DFT results

HfAg₄Te₃S (Cm)
functional: PBEsol
remark: without LO-TO splitting
highest optical phonon frequency at Γ: 349 cm⁻¹

IBr₃ (P1̄), under 3 GPa
functional: rVV10
remark: without LO-TO splitting
highest optical phonon frequency at Γ: 209 cm⁻¹

SiBr₄ (I4̄2m), under 2 GPa
functional: vdW-DF2
remark: without LO-TO splitting
highest optical phonon frequency at Γ: 427 cm⁻¹

Sc₅YN₆ (P3̄m1)
functional: PBEsol
remark: without LO-TO splitting
highest optical phonon frequency at Γ: 631 cm⁻¹

AgLiPd₂Ti₂ (Amm2)
functional: r2SCAN
remark: without LO-TO splitting
highest optical phonon frequency at Γ: 463 cm⁻¹

15R-ZnS (R3m), +3% biaxial strain in the (0001) plane
functional: PBEsol
remark: without LO-TO splitting
highest optical phonon frequency at Γ: 328 cm⁻¹
lab value: unstrained ZnS (F-43m): highest zone-centre phonon = 278 cm⁻¹ (at 16 K, by Raman scattering)

Ni₁₀PtFe (C2/m)
functional: SevenNet-0 (machine-learned potential)
remark: without LO-TO splitting
highest optical phonon frequency at Γ: 295 cm⁻¹

BaSrZnMoO6 (F-43m)
functional: PET-MAD-S 1.6 (machine-learned potential)
remark: without LO-TO splitting
highest optical phonon frequency at Γ: 804 cm⁻¹

BiIn₄Sb₃ (I4mm), under 2 GPa
functional: MACE-MPA-0 (machine-learned potential)
remark: without LO-TO splitting
highest optical phonon frequency at Γ: 142 cm⁻¹

Al3BP3Sb (P3m1), at 2 GPa
functional: r2SCAN
remark: doubtful: the k-mesh, or the interpolation on it, may be too coarse; without LO-TO splitting
highest optical phonon frequency at Γ: 558 cm⁻¹

PbNa₂I₄ (Cmmm)
functional: r2SCAN
remark: without LO-TO splitting
highest optical phonon frequency at Γ: 154 cm⁻¹

NbSc₂LiO₆ (R3), biaxially strained by +4.5% in the (0001) plane, cell otherwise fixed
functional: r2SCAN
remark: without LO-TO splitting
highest optical phonon frequency at Γ: 694 cm⁻¹

SnCdLi₂Br₆ (R3), (101̄0) biaxial strain, ε = +0.75%
functional: PBEsol
remark: without LO-TO splitting
highest optical phonon frequency at Γ: 238 cm⁻¹

Cu7Si (Fm-3m), +0.5% uniaxial strain along [110]
functional: r2SCAN
remark: without LO-TO splitting
highest optical phonon frequency at Γ: 286 cm⁻¹

α-MgCl2 (R-3m)
functional: HSE06+D3
remark: without LO-TO splitting
highest optical phonon frequency at Γ: 352 cm⁻¹

AuAgO₂ (Pmmm)
functional: MACE-MPA-0 (machine-learned potential)
remark: without LO-TO splitting
highest optical phonon frequency at Γ: 515 cm⁻¹